DFT results

[PET-OMAD-S+D3(BJ) (machine-learned potential)] ZnSiPSb [I212121, No. 24]: B_0 = 73 GPa
[MN15-L] wurtzite ZnTe [P63mc], +3% uniaxial strain along [0001]: computed minimum direct band gap = 1.716 eV [measured: ZnTe (P63mc): band gap = 2.3 eV (nanostructure, micro-photoluminescence of single nanowires at room temperature)]
[PBEsol] CaHfN2 [I41/amd] (remark: doubtful: the gap is so narrow that the bands may be crossed or inverted): computed band gap = 0.0 eV
[PBEsol] AlCu2Mo [P4mm, No. 99]: electronic density of states near the Fermi level (within about 0.2 eV) = 0.396 states/eV per atom, avg. Fermi velocity v_F = 5.228 10⁵ m/s, VRH shear modulus G = 69.24 GPa, Young's modulus E in the Hill approximation = 183.9 GPa, C11 = 272.3 GPa, C12 = 121.8 GPa
[HSE06] PdTeO4 [C2/c, No. 15]: computed minimum direct band gap = 2.182 eV
[HSE06] Ge5SSe3Te [R3m], at 6 GPa: computed band gap = 0.3 eV
[r²SCAN+D3(BJ)] double perovskite LuBa2SbO6: ε(0) = 20
[vdW-DF2] BaSrCa2Sb2 [I4mm]: average volume per atom = 38 Å³/atom
[PBEsol] Ba2GeO4 [Fddd, No. 70], keeping the Ba2SiO4 lattice: ε(0) = 10
[r2SCAN] GaIn2AsSb2 [P-4m2, No. 115], under 6 GPa pressure: volumetric change = -9.121 %
[PBEsol] Cd5ZnSeS3Te2 [Cm]: computed band gap = 0.4 eV
[vdW-DF2] ordered Fe2As0.5P0.5 [Imma, No. 74] (remark: not the ground state): net spin moment = 1.1 μB/atom
[PET-OMAD-S (machine-learned potential)] Al3Ag2Sr [P6/mmm, No. 191]: VRH shear modulus G = 42.87 GPa, Young's modulus E in the Hill approximation = 107.3 GPa, C11 = 119.2 GPa, C12 = 39.26 GPa, C13 = 45.79 GPa, C33 = 152.2 GPa
[PET-MAD-S 1.6+D3(BJ) (machine-learned potential)] Mg2PAt [I-42d, No. 122]: E_f = -0.8 eV/atom
[SG4] BaGeF4 [Amm2, No. 38]: ε(0) = 11
[r2SCAN] MgCdGe2Bi4 [I-4] (remark: doubtful: it includes the strain energy of another functional's geometry): E_f = 0.1 eV/atom
[MS1] NiLaSi2 [R-3m, No. 166]: average volume per atom = 18 Å³/atom
[MS2] Cs2PtH4 [I4/mmm]: average volume per atom = 24 Å³/atom
[PBEsol] GaAu2AgBa [I-4m2, No. 119]: B_0 = 71 GPa
[r²SCAN+D3(BJ)] Hf2V3Pt [R-3m], -0.75% uniaxial strain along [0001]: electronic density of states near the Fermi level (within about 0.2 eV) = 0.775 states/eV per atom, total energy per atom referenced to zero strain = 0.742 meV atom⁻¹, σ_uniaxial (tensile > 0) = -1.866 GPa
[HSE06] RuNb5CN5 [P3m1, No. 156] (remark: doubtful: it includes the strain energy of another functional's geometry): E_f = -0.7 eV/atom
[r²SCAN+SOC] Sn2CGe [P3m1, No. 156]: average volume per atom = 22 Å³/atom
[LDA] Zn2Cu4Si2Se5S3 [P1, No. 1], +4.5% [001]/[100] shear strain: computed band gap = 0.9 eV
[r2SCAN] LiBC4As4 [P-43m, No. 215]: crystallographic density D_x = 1.987 g/cc, average distance from each atom to its closest neighbor = 1.711 Å, unit-cell edge length a = 6.734 Å, average distance from the As site to its first coordination shell = 1.650 Å